DFT results

| formula | symmetry | case | theory | remark | atomic volume [A^3/atom] | experiment |
|---|---|---|---|---|---|---|
| Be3Zn2SeTe4 | R3m | -0.75% uniaxial strain along [11-20] | DFT-PBEsol | - | 23.1 | - |
| InNiF6 | #148 | - | PET-OMat-S (machine-learned potential) | - | 13.6 | - |
| ZrNi2Si2 | #139 | biaxially strained by +2.4% in the (001) plane | HISS | - | 13.6 | unstrained ZrNi2Si2 (I4/mmm): volume 13.61 Å³/atom (diffraction) |
| AuCd | #166 | - | SCAN+rVV10 | - | 18.3 | AuCd (Pm-3m): volume 18.30 Å³/atom (diffraction) |
| WTaAl2 | Cmmm | - | DFT-r2SCAN | - | 15.9 | - |
| C54 TiGe2 | #70 | - | PET-OMat-S (machine-learned potential) | - | 16.2 | volume 15.97 Å³/atom (diffraction) |
| Pd7Li | Fm-3m | - | PET-MAD-S 1.6 (machine-learned potential) | - | 14.7 | - |
| HgBe5S3Se3 | #156 | - | DFT (LDA) | - | 16.8 | - |
| Sr2LaBiO6 | #148 | - | DFT-PBEsol | - | 16.0 | - |
| AlB2-type MgB2 | #191 | under uniaxial strain of -1.5% in the [11-20] direction | DFT-HSE06 | doubtful: the cell isn't fully relaxed | 9.4 | unstrained MgB2 (P6/mmm): volume 9.68 Å³/atom (diffraction) |
| BaMg2As2 | Fddd | - | DFT-PBEsol | - | 27.0 | - |
| Sn2Ge3C | #8 | - | DFT-HSE06 | - | 22.0 | - |
| CdGa2O4 | #111 | - | SevenNet-0 (machine-learned potential) | - | 14.7 | - |
| Cs6Br5Cl | #189 | - | DFT-PBEsol | - | 45.5 | - |
| Mg3NSb | #221 | biaxially strained by +0.8% in the (001) plane | vdW-DF-cx | - | 17.1 | - |
| Ba3SrTa2S9 | #164 | - | r2SCAN+D3(BJ)-ATM | - | 26.9 | - |
| Mg3BN3 | #123 | biaxially strained by -1.5% in the (001) plane | TPSS | - | 10.6 | unstrained Mg3BN3 (P63/mmc): volume 12.46 Å³/atom (diffraction) |
| KTlGeCl5Br | #44 | - | PET-MAD-S 1.6 (machine-learned potential) | - | 27.0 | - |
| Ba6InGaO10 | #121 | biaxially strained by +1.5% in the (001) plane | r2SCAN+D3(BJ) | - | 17.8 | - |
| BaSr3CaO5 | #8 | - | vdW-DF3-opt2 | - | 17.3 | - |
| Mg2Sb2O7 | #12 | - | SCAN+rVV10 | - | 13.4 | - |
| NaSrInF6 | #149 | P = 7.5 GPa | optB88-vdW | - | 14.3 | - |
| In2AlP2As | P-3m1 | - | MS0 | - | 19.8 | - |
| Ta3Nb3As3Sb2P | #5 | biaxially strained by -1.5% in the (001) plane | r2SCANh | - | 17.9 | - |